Computed values

MgYNaF6 (P3) by r2SCAN meta-GGA => cell volume per atom 11.2 Å³ per atom
LiK8Te (P-3m1) by r2SCAN meta-GGA => cell volume per atom 63.3 Å³ per atom
Na2Cs2Se (R-3m) by GGA-PBEsol => cell volume per atom 47.1 Å³ per atom
Ta2Ti4O13 (Ima2) by r2SCANh => cell volume per atom 9.7 Å³ per atom
NiNa2C4 (C2/m) by HSE06 hybrid DFT => cell volume per atom 14.2 Å³ per atom
AlBeAsTe (R3m) by r2SCAN meta-GGA => cell volume per atom 22.8 Å³ per atom
BiPb2TlCs4O6 (R3m) by HSE06 hybrid DFT => cell volume per atom 28.0 Å³ per atom
MoTiGdO6 (Pmc21) by r2SCAN+U => cell volume per atom 11.8 Å³ per atom
Mg2B2O5 (P21/c) by r2SCAN meta-GGA => cell volume per atom 9.5 Å³ per atom [expt.: volume = 9.51 Å³/atom (293 K, diffraction)]
AlInZn4MgO8 (Pm) by r2SCAN meta-GGA => cell volume per atom 11.5 Å³ per atom
B22P4S3 (R-3m) by r2SCAN meta-GGA => cell volume per atom 10.0 Å³ per atom
TiFeRb2O4 (I-4) by r2SCAN+U => cell volume per atom 17.1 Å³ per atom
CoNiAgO4 (P21) by HSEsol => cell volume per atom 11.2 Å³ per atom
VHoB4 (P6/mmm) by GGA-PBEsol => cell volume per atom 9.4 Å³ per atom
In4Te2S (R-3m) by r2SCAN+rVV10 => cell volume per atom 27.6 Å³ per atom
PF3 (Pnma) by HSEsol => cell volume per atom 24.0 Å³ per atom